formula & symmetry & system & experiment & functional & remark & result \\
\hline
willemite-II Si$_{3}$N$_{4}$ & I$\bar{4}$3d, cubic & Bi substitutional on Si, 1 in 12 & - & PBE & - & net spin magnetic moment per cell 1 μ_B; largest on-site spin moment 0.134 μ_B \\
Ga3PAs2 & P3m1 & (11-20) surface, 9.9 Å film & - & r2SCAN+D3(BJ) & - & ionisation energy 5.3 eV \\
Sc$_{3}$In$_{2}$N$_{5}$ & Immm, orthorhombic & - & - & PET-MAD-S 1.6 (machine-learned potential) & - & Voigt–Reuss–Hill shear modulus 125.9 GPa; E$_{Hill}$ 309.8 GPa; polycrystalline Poisson's ratio ν (Hill average) 0.230; polycrystalline longitudinal sound velocity 7.661 km/s; polycrystalline shear wave velocity 4.538 km/s; θ$_{D}$ from elastic constants 657.3 K \\
WMoTe$_{4}$ & P2$_{1}$/m, monoclinic & neutral H interstitial, 24-atom cell & - & PBE+D3(BJ) & - & density of electronic states g(E) within roughly 0.4 eV on either side of the Fermi level 0.338 states/eV per atom \\
CSi9 & I-4m2 & neutral Si vacancy (site 5 of 5), 50-atom cell, C-rich & - & PBE & - & formation energy 2.2 eV \\
ZrTiSi$_{2}$ (010) surface & Pmc2$_{1}$, orthorhombic & 5.1 Å film & - & LDA & - & density of electronic states g(E) within roughly 0.2 eV on either side of the Fermi level 1.200 states/eV per atom \\
LaTi$_{2}$TaO$_{8}$ (100) surface & I$\bar{4}$m2, tetragonal & 10.6 Å film & - & PBE & - & theoretical band gap 2.7 eV \\
K$_{2}$SiO$_{3}$ & Cmcm, orthorhombic & - & K2SiO3 (P21/c): volume = 16.80 Å³/atom (diffraction) & PBEsol & - & average volume per atom 14 Å³/atom \\
PdTeSe & P3m1 & (11-20) surface, 9.8 Å film & - & LDA & - & vacuum work function 4.8 eV \\
α-SnO & P4/nmm & sheet, 5 layers & - & PBE+D3(BJ) & - & cleavage energy 0.6 J m⁻² \\
Cd$_{2}$HgSeTe$_{2}$ (010) surface & Imm2, orthorhombic & 9.2 Å film & - & r2SCAN & - & ionisation energy 5.5 eV \\
SrPbTi$_{2}$O$_{6}$ & I4mm, tetragonal & Ag substitutional on Pb, 1 in 4 & - & PET-OMat-S (machine-learned potential) & - & substitution energy E$_{sub}$ 2.7 eV \\
InAlPSb & R3m & (11-20) surface, 10.8 Å film & - & PW91 & doubtful: it includes the strain energy of another functional's geometry & surface formation energy 0.6 J m⁻² \\
Co$_{2}$Ag$_{2}$Al$_{3}$ (010) surface & Cm, monoclinic & 4.3 Å film & - & PBE & - & density of electronic states g(E) within roughly 0.2 eV on either side of the Fermi level 1.536 states/eV per atom \\
2H-PbI$_{2}$ & - & - & volume = 41.79 Å³/atom (diffraction) & PBE+D3(BJ) & - & average volume per atom 42 Å³/atom \\
TiZr$_{2}$SiO$_{8}$ & C2/m, monoclinic & - & - & MACE-MPA-0 (machine-learned potential) & - & average volume per atom 11 Å³/atom \\
BiSbSeTe$_{2}$ & - & isolated sheet & - & r2SCAN & - & ionisation energy 5.4 eV \\
ScZrGa$_{2}$ & Pmmm, orthorhombic & - & - & PBEsol & - & heat of formation -0.6 eV per atom \\
Sb2O3 & Pccn & - & formation enthalpy = -165.4 kcal/mol (I, orthorhombic, 298 K) & MACE-MPA-0 (machine-learned potential) & - & heat of formation -1.5 eV per atom \\
monoclinic Ge3SSeTe & Cm & lithium replacing germanium (next to 3 Se and 3 Te), -1.5% biaxial strain in the (11-20) plane, 1/12 doping & - & PBE & - & substitution energy E$_{sub}$ -1.4 eV \\
Au5Ag & C2/m & (100) surface, 21.5 Å film & - & WC & doubtful: it includes the strain energy of another functional's geometry & surface formation energy 1.0 J m⁻² \\
face-centered cubic Rh & - & - & - & PBEsol & - & density of electronic states g(E) within roughly 0.4 eV on either side of the Fermi level 1.341 states/eV per atom \\
Cu$_{2}$WS$_{2}$Se$_{2}$ & Cmm2, orthorhombic & - & - & PBE+D3(BJ) & without LO-TO splitting & ω$_{max}$(Γ) 437 cm-1 \\
Sn$_{2}$Si$_{3}$C$_{2}$Ge$_{3}$ (11$\bar{2}$0) surface & R3m, rhombohedral & 5.6 Å film & - & r2SCAN & - & vacuum work function 4.8 eV \\
vacancy-ordered double perovskite Cs2PtBr6 & Fm-3m & (110) surface, 7.8 Å film & bulk Cs2PtBr6 (Fm-3m): optical gap = 1.88 eV (powder) & r2SCAN & - & theoretical band gap 1.9 eV \\
TaNbSi & - & thin film exposing the (11$\bar{2}$0) face, about 8 Å thick & - & PBE & - & density of electronic states g(E) within roughly 0.2 eV on either side of the Fermi level 0.824 states/eV per atom \\
Au2CuSn3 & P-3m1 & - & - & PET-OMAD-S (machine-learned potential) & - & average volume per atom 21 Å³/atom \\
pyrochlore In$_{2}$Mn$_{2}$O$_{7}$ & - & neutral Mn antisite on the In site, 44-atom cell, from the pure elements & - & PBEsol & doubtful & formation energy 0.8 eV \\
Li (110) surface & Im$\bar{3}$m, cubic & 9.7 Å film & - & PBE & - & mean nearest-neighbor separation 2.893 Å; distance between the top and bottom atomic planes of the slab 7.053 Å; shortest interatomic distance 2.893 Å \\
In$_{3}$GaSe$_{2}$S$_{2}$ & P3m1, trigonal & As substitutional on Se (site 1 of 2), 1 in 8 & - & PBE+D3(BJ) & - & a-axis length 3.884 Å; unit-cell parameter c 16.18 Å; average bond length at the dopant site (3 nearest neighbors) 2.616 Å; relative change in mean atomic volume -0.728 % \\
rock-salt ZrC (001) surface & - & 7.1 Å film & - & PBEsol & - & density of electronic states g(E) within roughly 0.2 eV on either side of the Fermi level 0.188 states/eV per atom \\
Ge$_{3}$H & - & isolated sheet, with F for the outermost H & - & HSE06 & - & conduction band minimum below the vacuum level 6.7 eV \\